MgZnSe2 (Pmn21); r2SCAN meta-GGA; calculated band gap 2.49 eV
BrCdCl2Cs (P4/mmm, No. 123), point defect V_Cs^×, 40-atom simulation cell; DFT (PBEsol) (remark: doubtful: the moment doesn't fit the electron count, so bands are partly filled on this k-mesh); total spin moment m_s of the cell 0.674 Bohr magnetons; maximum spin magnetic moment on a single atom 0.042 Bohr magnetons
B3Be3F4LiO9Sr3 (R3m, No. 160); r2SCAN meta-GGA; a-axis lattice constant 10.47 Å; length of lattice vector c 8.307 Å; vs experiment: a = 10.306, c = 8.346 Å (153 K, diffraction)
L12 Fe3Ga (Pm-3m, No. 221), point defect Hg_Ga, 25% Hg-doped; HSE12 (remark: doubtful: the run may have ended in a false, metastable or unconverged electronic or spin state); N(E) within ~0.4 eV of E_F 0.450 states/eV per atom; electron spin polarization in an energy window around E_F -48.44 %